First-principles data

[DFT-LDA] 1T-VS2: magnetic moment = 0.00 μB per atom
[DFT-LDA] ordered Sn0.9Si0.1 (space group R3m, rhombohedral) (remark: without LO-TO splitting): highest zone-center phonon = 332 cm⁻¹
[SevenNet-l3i5 (machine-learned potential)] Ti-Mo compound TiMo7 (space group P4/mmm, tetragonal): volume = 15.9 Å³ per atom
[r2SCAN meta-GGA] ordered Y2Al0.5Ga0.5N3 (space group C2/m, monoclinic): mean distance from Al to its 6 nearest neighbours = 2.202 Å, mean distance from Ga to its 6 nearest neighbours = 2.356 Å
[r2SCAN+SOC] LuCoIrGe2 (space group I-4m2), +1.5% biaxial strain in the (001) plane: density of states within about 0.2 eV of the Fermi level = 0.416 states/eV per atom, energy relative to the unstrained cell = 6.041 meV/atom, mean in-plane stress, positive in tension = 3.796 GPa
[HSE06 hybrid DFT] magnesium mercury zinc selenide (MgHgZnSe3) (space group P3m1, trigonal), -2% (11-20) biaxial strain: strain normal to the (11-20) plane = 1.883 %
[HSE12] Cu2Sb-type MnAlGe (space group P4/nmm, tetragonal), under biaxial strain of +2% in the (110) plane, other dimensions fixed: density of states within about 0.2 eV of the Fermi level = 0.285 states/eV per atom, spin polarisation near the Fermi level = -7.64 %, largest spin moment on one atom = 4.202 μB; vs lab value: unstrained MnAlGe (P4/nmm): ordered moment 1.4 μB (powder, for Mn, neutron diffraction)
[HSE06 hybrid DFT] strontium gold nitride (Sr6AuN) (space group C2/m, monoclinic): calculated band gap = 0.00 eV